Simulation summary

Measurements on Cu3BiS3 (P212121) find a smallest direct gap of 1.18 eV (film, 80 K, optical absorption onset). We ran HSE06 on Cu3BiS3 [P2_12_12_1] ((100) plane strained biaxially by -2.4%) and found that its calculated Eg (direct) is 1.314 eV.
Experimentally, Y2O3 (bixbyite, Ia-3) has a band gap of 5.5 eV. We ran HSE06@PBE on Y2O3 [P6/mmm] (starting from the P321 structure) and found that its calculated Eg (direct) is 3.963 eV.
When SiGeN2F2 [Cmmm] (under an applied pressure of 6 GPa) is calculated with HSE06@PBE, the calculated Eg (direct) is 2.965 eV.
We ran GW (G0W0 from PBE) on ScAlN2 [P4/mmm] ((100) plane strained biaxially by +3%) and found that its calculated Eg (direct) is 1.625 eV.
In experiments on unstrained WMoS4 (alloy, P63/mmc), the smallest direct gap is 1.85 eV (photoluminescence). When WMoS4 [P-6m2] (+2% uniaxial strain along [1-100]) is calculated with LDA, the calculated Eg (direct) is 1.459 eV.
Experimentally, SiO2 (P42/mnm) has an optical gap of 8.75 eV (single crystal, 290 K, optical absorption threshold). We ran AM05 on SiO2 [C2/c] and found that its calculated Eg (direct) is 5.763 eV.
When In2SeS [Pm] ((001) plane strained biaxially by +2.4%) is calculated with PBE+D3(BJ) (remark: doubtful: the gap is so narrow that the bands may be crossed or inverted), the calculated Eg (direct) is 0.052 eV.
When SnTi2O6 [C2] is calculated with B3LYP+D3(BJ)-ATM, the calculated Eg (direct) is 5.613 eV.
We ran PBE on Ge3Si2 [R3m] (ε_biax = -2.4% in the (0001) plane, all other strains zero) and found that its calculated Eg (direct) is 0.701 eV.
Measurements on CaCl2 (Pnnm) at ambient pressure find a band gap of 10.5 eV (single crystal, XPS and quantum yield). When CaCl2 [P42/mnm] (at 3 GPa) is calculated with PBEsol, the calculated Eg (direct) is 5.229 eV.
When CdZn7Te8 [R3m] ((0001) plane strained biaxially by +2%) is calculated with PBE, the calculated Eg (direct) is 0.779 eV.
When In5Al3P7As [Cm] (-1.5% biaxial strain in the (001) plane) is calculated with PBEsol, the calculated Eg (direct) is 1.204 eV.
We ran LDA on In3GaSe3S [P3m1] ((0001) plane strained biaxially by -1.5%) and found that its calculated Eg (direct) is 0.588 eV.
As measured, YTaO4 (C2/c) at ambient pressure has an optical gap of 5.0 eV (single crystal, absorption edge from Tauc plots of polarized transmittance). When YTaO4 [P-4m2] (under an applied pressure of 16 GPa) is calculated with GW (G0W0 from PBE), the calculated Eg (direct) is 4.159 eV.
We ran HSE06@PBE on La2Zr2O7 pyrochlore (-3% [110] uniaxial strain, lateral dimensions fixed) and found that its calculated Eg (direct) is 5.593 eV.
We ran HSE06@PBE on Ag4SeTe [Pc] (under an applied pressure of 1.5 GPa) and found that its calculated Eg (direct) is 0.522 eV.
We ran AM05+U on delafossite CuInO2 [R-3m] (ε_biax = +2% in the (0001) plane, all other strains zero) and found that its calculated Eg (direct) is 1.023 eV.
When Ge5SSe2Te2 [Cm] is calculated with HSE06, the calculated Eg (direct) is 0.540 eV.
In experiments on MgO (Fm-3m) at ambient pressure, the band gap is 7.6 eV. When rock-salt MgO (under an applied pressure of 9 GPa) is calculated with PBE0@PBE, the calculated Eg (direct) is 7.856 eV.
When a 2D slab of TlI is calculated with PBEsol+SOC, the calculated Eg (direct) is 2.412 eV.
We ran PBE0 on tetragonal PbTiO3 [P4mm] and found that its calculated Eg (direct) is 4.290 eV.
We ran r²SCAN+rVV10 on Y2HfGeO7 [Cm] (at 7.5 GPa) and found that its calculated Eg (direct) is 3.181 eV.
In the lab, unstrained AlP (F-43m) shows a smallest direct gap of 3.62 eV. When zinc-blende AlP ((110) plane strained biaxially by +2.4%) is calculated with HSE06, the calculated Eg (direct) is 3.437 eV.
When In3GaAl2N6 [P3m1] (-2.4% biaxial strain in the (11-20) plane) is calculated with HSE06@PBE, the calculated Eg (direct) is 1.738 eV.
When AsI3 [R-3] (under uniaxial strain of -0.8% in the [1-100] direction) is calculated with HSE06@PBE, the calculated Eg (direct) is 2.912 eV.
When Pb4SSe2Te [C2/m] (under uniaxial strain of -1% in the [010] direction) is calculated with HSE06, the calculated Eg (direct) is 0.831 eV.
When K2Te [Fm-3m] (under an applied pressure of 1 GPa) is calculated with LDA, the calculated Eg (direct) is 2.149 eV.
In experiments on unstrained HfO2 (phase not stated), the smallest direct gap is 5.9 eV. We ran vdW-DF2 on HfO2 [C2/m] (+0.8% biaxial strain in the (100) plane) and found that its calculated Eg (direct) is 4.816 eV.
We ran PBEsol on Mg3Zn5O8 [Cm] (under uniaxial strain of -1% in the [100] direction) and found that its calculated Eg (direct) is 1.464 eV.
We ran PBE0 on HfZr3O8 [Pmm2] and found that its calculated Eg (direct) is 6.732 eV.
We ran LDA on Bi4Ti3O12 [C2/m] (ε_biax = +1.6% in the (001) plane, all other strains zero) and found that its calculated Eg (direct) is 2.171 eV.
When a 2D slab of Hf2TiSnS8 (biaxial in-plane strain ε = +1.6%) is calculated with HSE06, the calculated Eg (direct) is 1.677 eV.